Within r²SCAN, triclinic Cs4Te3SeS2 (#1) is found to have an electronic permittivity by r2SCAN of 5.39.
trigonal AlMgLiF6 (#149) was studied in DD-r²SCANH, where its excess of the least direct gap over the band gap by DD-r2SCANH equals 0.00 eV.
Within a learned potential, harmonic, on a structure that the potential relaxed and DFT didn't, Ba7Cd2In2O7 (I4/mmm) is found to have a lowest optical phonon at Γ (negative if imaginary) by a learned potential of -60 cm⁻¹, a highest phonon at Γ without the LO shift by a learned potential of 407 cm⁻¹, a lowest phonon among the waves that double the cell (negative if imaginary) by a learned potential of -65 cm⁻¹, a most imaginary phonon (negative, or 0 if there is none) by a learned potential of -65 cm⁻¹ and a top of the phonon spectrum by a learned potential of 415 cm⁻¹.
trigonal Ta4C3S2 (#164) (gap: HSE06, wavelength: 248, period: 100, width: 30, height: 150) was studied in an index that was given by hand (remark: with an index that was given by hand), where its wire-grid extinction ratio at 248 nm equals 55.7 dB, its wire-grid transmittance at 248 nm equals 41 %, its film's refractive index n at 248 nm equals 2.78 and its film's extinction coefficient k at 248 nm equals 1.65.
Within Boltzmann equation in PET-MAD, on a structure that the potential relaxed and DFT didn't, with Ag's mass set to 197, tetragonal ZnAg2SiTe4 (#82) (temperature: 300, mass of: Ag, mass: 197.0) is found to have a mean lattice thermal conductivity at 300 K by the Boltzmann equation in a learned potential, with one element's mass changed of 1.15 W/(m K), a lattice thermal conductivity in its best direction at 300 K by the Boltzmann equation in a learned potential, with one element's mass changed of 1.16 W/(m K), a lattice thermal conductivity in its worst direction at 300 K by the Boltzmann equation in a learned potential, with one element's mass changed of 1.14 W/(m K), a ratio of the best direction's lattice thermal conductivity to the worst's at 300 K by the Boltzmann equation in a learned potential, with one element's mass changed of 1.02, a mean lattice thermal conductivity with one isotope of each element at 300 K by the Boltzmann equation in a learned potential, with one element's mass changed of 1.17 W/(m K) and a mean width of the phonons, as a share of their frequency, at 300 K by the Boltzmann equation in a learned potential, with one element's mass changed of 3.32 %.
Within r²SCAN, CoNi3P8 (R-3) (spin-orbit: if heavy) is found to have a logarithmic mean energy of the phonons that couple in r2SCAN, with any correction for spin-orbit coupling of 28.6 meV, a London penetration depth without defects in r2SCAN, with any correction for spin-orbit coupling of 68 nm, a coherence length without defects in r2SCAN, with any correction for spin-orbit coupling of 188 nm, a spread of the superconducting gap over the Fermi surface in r2SCAN, with any correction for spin-orbit coupling of 33 % and a product of λ and the phonons' mean square energy in r2SCAN, with any correction for spin-orbit coupling of 587 meV².
Within GGA-PBEsol, the (100) surface of Sc4SiPS2 (I4/mmm) is found to have a work function of 3.89 eV.
Within r²SCAN+rVV10, NaCl-type CdTe is found to have a volume of 27.6 Å³ per atom. Measurements on CdTe (F-43m) find a volume of 34.01 Å³/atom (diffraction).
Within strained cells' stresses (r²SCAN+rVV10), CdZnSb2 (Pca21) (temperature: 600, bands: hse06, carriers: holes, doping: 19) is found to have a longitudinal modulus, as AMSET was given it of 84 GPa.
orthorhombic Ga2CdGeN4 (#31) was studied in r²SCAN+rVV10, where its magnetic moment equals 0.00 μB per atom.
CaGa2Al2As4 (P-3m1) was studied in HSE, where its calculated least direct gap equals 1.41 eV.
cubic GaCa3N(221) (#221) was studied in r²SCAN, where its surface energy equals 0.79 J/m².